Calculated properties

- PtCuSbS2 (Cmc21): DFT (PBEsol) density 7.904 g/cm³, mean distance to the nearest neighbour 2.335 Å, lattice constant a 3.877 Å, lattice constant b 15.92 Å, lattice constant c 6.054 Å, mean distance from the Sb site to its 4 nearest neighbours 2.556 Å
- NbMo7 (P4/mmm): PET-OMat-S (machine-learned potential) (remark: without LO-TO splitting) highest zone-center phonon 257 cm-1
- chalcopyrite CuGaSe2, under 2 GPa pressure: DFT (PBEsol) bulk modulus 80 GPa [experiment: CuGaSe2 (chalcopyrite, I-42d) at ambient pressure: bulk modulus = 71 GPa]
- Ga4BP4Sb (R3m): DFT-LDA density of states within about 0.2 eV of the Fermi level 0.116 states/eV per atom
- LaF2Cl (R-3m): HSE06+D3 volume 19 Å³/atom
- K2HfH6 (P-62m): WC hole mass (harmonic mean over directions) 2.517 m_e
- CoPtAl2 (P21): r2SCAN meta-GGA magnetic moment 0.3 μB/atom
- LaY3 (P-6m2): r2SCAN meta-GGA volume 35 Å³/atom
- ThOHBr (R-3m): r2SCAN+D3(BJ) electron effective mass 2.80 m_e
- HfAuCoZn (F-43m): PET-OMat-S (machine-learned potential) (remark: not the ground state) bulk modulus 142 GPa
- Hf3S2SeTe3 (R3), biaxial ε∥ = -1%, (0001) plane: r2SCAN+rVV10 density of states within about 0.2 eV of the Fermi level 0.119 states/eV per atom
- Li2MgGeS4 (I-4): B3PW91 volume 21 Å³/atom
- SrCo3Al2 (P6/mmm): vdW-DF-cx density of states within about 0.4 eV of the Fermi level 1.181 states/eV per atom, spin polarisation near the Fermi level -49.93 %, largest spin moment on one atom 0.674 μB
- eta-Mn3N2 (I4/mmm), biaxial ε∥ = -1.5%, (001) plane: AM05 density of states within about 0.4 eV of the Fermi level 0.552 states/eV per atom, largest spin moment on one atom 3.038 μB [experiment: unstrained Mn3N2 (I4/mmm): ordered moment = 3.4 μB (for Mn, 11 K, neutron powder diffraction)]
- Ti2MoPd (P4/mmm): vdW-DF3-opt1 volume 15 Å³/atom
- Ge4Sn2S4TeSe (Cm): PET-OMAD-S (machine-learned potential) volume 22 Å³/atom
- ordered Mg0.5Zn0.5S0.75Te0.25 (R3m): DFT (PBEsol) lowest optical phonon at the zone centre (negative if imaginary) 28.31 cm⁻¹
- LaAg2Au2In (Imm2): MACE-MPA-0 (machine-learned potential) shear modulus (Hill average) 18.36 GPa, Young's modulus (Hill average) 50.86 GPa, highest zone-centre vibration of the computed cell 190.4 cm⁻¹, Poisson's ratio (Hill average) 0.385, longitudinal speed of sound in a polycrystal 2.980 km/s, transverse speed of sound in a polycrystal 1.287 km/s
- ordered Mg0.25Hg0.75O (Cmmm): r2SCAN+D3(BJ) (remark: doubtful: it includes the strain energy of another functional's geometry) formation energy -0.9 eV/atom
- C15 TaV2 (Fd-3m), -0.8% biaxial strain in the (111) plane: DFT (PBEsol) lowest optical phonon at the zone centre (negative if imaginary) 156.5 cm⁻¹
- BaSrAgBi (F-43m), biaxial ε∥ = +3%, (111) plane: GW (G0W0 from r2SCAN) calculated band gap 0.4 eV
- Nb3Co4Cu (I4/mmm), cell parameters taken from Nb3Ru4Cu: DFT (PBEsol) magnetic moment 0.5 μB/atom
- La3FeRu2Co6 (C2/m): SevenNet-0 (machine-learned potential) transverse speed of sound in a polycrystal 1.819 km/s, elastic Debye temperature 232.7 K
- VNbC2 (I41/amd): r2SCAN meta-GGA density 6.841 g/cm³, mean distance to the nearest neighbour 2.127 Å, lattice constant a 4.345 Å, lattice constant c 8.632 Å, mean distance from the V site to its 6 nearest neighbours 2.153 Å